First-principles data

[rSCAN] TaW2Mo3N6 in P3m1: average DOS within approximately ±0.4 eV of the Fermi level = 0.656 states/eV per atom
[DFT (LDA)] Nb₄VSe₈ (niobium vanadium selenide) in P6₃/mmc: average DOS within approximately ±0.4 eV of the Fermi level = 0.450 states/eV per atom, spin polarisation of the electronic states near the Fermi level = 31.49 %, largest on-site spin moment = 1.681 μB
[DFT-PBEsol] intermetallic ScTa in Pmmn: average DOS within approximately ±0.4 eV of the Fermi level = 1.000 states/eV per atom
[DFT-r2SCAN] ordered Hf₀.₂₅Zr₀.₇₅N in C2/m: average DOS within approximately ±0.4 eV of the Fermi level = 0.304 states/eV per atom
[SCAN] CuMnSb (copper manganese antimonide) in I4̄m2: average DOS within approximately ±0.4 eV of the Fermi level = 0.207 states/eV per atom, largest on-site spin moment = 4.153 μB; vs experiment: CuMnSb (F-43m): ordered moment = 3.8 μB (single crystal, for Mn, single-crystal neutron diffraction at low temperature)
[DFT-PBEsol] W₂MoS₉ (tungsten molybdenum sulfide) in Cmmm: average DOS within approximately ±0.4 eV of the Fermi level = 0.593 states/eV per atom
[DFT-PBE] BiGa₄AlN₆ (bismuth gallium aluminum nitride) in P3m1 (remark: doubtful): average DOS within approximately ±0.4 eV of the Fermi level = 0.214 states/eV per atom
[r2SCAN+rVV10] Sn2WMoS8 in Pmm2, -4.5% biaxial strain in the (100) plane: average DOS within approximately ±0.4 eV of the Fermi level = 0.298 states/eV per atom
[DFT (LDA)] intermetallic HfCo₄Al₈ in I4/mmm, +4.5% biaxial strain in the (110) plane: average DOS within approximately ±0.4 eV of the Fermi level = 0.637 states/eV per atom
[PBE+D3(BJ)] Nb2MoReS8 in Pmm2, +1.6% uniaxial strain along [100], other dimensions held: average DOS within approximately ±0.4 eV of the Fermi level = 0.244 states/eV per atom, energy difference ΔE with respect to the unstrained lattice = 2.664 meV per atom, uniaxial stress (tension positive) = 3.238 GPa
[WC] CdSn2Se2Te in C2, C2 order with 50% unlike pairs: average DOS within approximately ±0.4 eV of the Fermi level = 0.172 states/eV per atom
[DFT-PBE] Li2Pd3SO8 in R-3m: average DOS within approximately ±0.4 eV of the Fermi level = 0.420 states/eV per atom
[DFT-PBE] intermetallic RuCo in R3̄m: average DOS within approximately ±0.4 eV of the Fermi level = 1.345 states/eV per atom, largest on-site spin moment = 1.565 μB
[DFT-r2SCAN] Al₈C₃Sn₃ in C2/m (remark: doubtful): average DOS within approximately ±0.4 eV of the Fermi level = 0.224 states/eV per atom
[DFT-PBEsol] CrTiVN₃ (chromium titanium vanadium nitride) in P3̄m1, on the lattice of CrTiNbN3: average DOS within approximately ±0.4 eV of the Fermi level = 0.642 states/eV per atom, spin polarisation of the electronic states near the Fermi level = -2.11 %, largest on-site spin moment = 2.268 μB
[WC] WSb₂ (tungsten antimonide) in C2/m: average DOS within approximately ±0.4 eV of the Fermi level = 0.467 states/eV per atom
[DFT-PBE] Co₅Ge₂Ru₃Si₂ in Pmm2: average DOS within approximately ±0.4 eV of the Fermi level = 1.220 states/eV per atom, spin polarisation of the electronic states near the Fermi level = -8.69 %, largest on-site spin moment = 0.370 μB
[r2SCAN+D3(BJ)] NbW₃S₈ (niobium tungsten sulfide) in Cm, -3% uniaxial strain along [010]: average DOS within approximately ±0.4 eV of the Fermi level = 0.297 states/eV per atom, energy difference ΔE with respect to the unstrained lattice = 12.49 meV per atom, uniaxial stress (tension positive) = -7.404 GPa
[DFT-PBEsol] Ti3Mo3Al2C4 in P3m1, at 7.5 GPa: average DOS within approximately ±0.4 eV of the Fermi level = 0.397 states/eV per atom
[DFT (LDA)] GeSiW in Cm: average DOS within approximately ±0.4 eV of the Fermi level = 0.203 states/eV per atom
[r2SCAN+rVV10] Zr6AlSiC4 in P-6m2: average DOS within approximately ±0.4 eV of the Fermi level = 0.267 states/eV per atom
[DFT-PBE] Hf₂NbTi₃C₆ (hafnium niobium titanium carbide) in C2/m, -2.4% biaxial strain in the (001) plane: average DOS within approximately ±0.4 eV of the Fermi level = 0.209 states/eV per atom, energy difference ΔE with respect to the unstrained lattice = 26.32 meV per atom, average in-plane stress (σxx + σyy)/2 (tensile > 0) = -15.87 GPa
[DFT-r2SCAN] AgH₂N in I4̄, at 2 GPa: average DOS within approximately ±0.4 eV of the Fermi level = 0.149 states/eV per atom
[DFT-PBEsol] Ta₆NbC₇ (tantalum niobium carbide) in R3̄m, at 6 GPa: average DOS within approximately ±0.4 eV of the Fermi level = 0.307 states/eV per atom
[DFT-PBE] Co₃GePdSi in Pmma: average DOS within approximately ±0.4 eV of the Fermi level = 0.921 states/eV per atom, spin polarisation of the electronic states near the Fermi level = -21.52 %, largest on-site spin moment = 1.104 μB
[DFT-r2SCAN] TaW2Mo2C5 in P3m1, P3m1 order with 20% unlike pairs: average DOS within approximately ±0.4 eV of the Fermi level = 0.275 states/eV per atom
[GFN1-xTB (tight binding)] ordered Ta₀.₂₅Nb₀.₇₅Se₂ in P2/m, +1.5% uniaxial strain along [100], other dimensions held: average DOS within approximately ±0.4 eV of the Fermi level = 1.260 states/eV per atom, energy difference ΔE with respect to the unstrained lattice = 2.080 meV per atom, uniaxial stress (tension positive) = 2.070 GPa
[SCAN] NiGa₂Te₄ (nickel gallium telluride) in P4̄2m: average DOS within approximately ±0.4 eV of the Fermi level = 0.676 states/eV per atom
[DFT-PBEsol] CsInNb₂O₇ (cesium indium niobium oxide) in P4/mmm, on the lattice of CsLaNb2O7 (remark: doubtful): average DOS within approximately ±0.4 eV of the Fermi level = 0.118 states/eV per atom
[DFT-r2SCAN] RhCu in P-6m2: average DOS within approximately ±0.4 eV of the Fermi level = 1.001 states/eV per atom, spin polarisation of the electronic states near the Fermi level = -39.12 %, largest on-site spin moment = 0.633 μB
[DFT (LDA)] ordered Hf₀.₅Zr₀.₅N in Pmma: average DOS within approximately ±0.4 eV of the Fermi level = 0.255 states/eV per atom
[SCAN] Nb3MoO8 in Cmmm, -3% biaxial strain in the (100) plane: average DOS within approximately ±0.4 eV of the Fermi level = 0.241 states/eV per atom, spin polarisation of the electronic states near the Fermi level = -18.84 %, largest on-site spin moment = 1.958 μB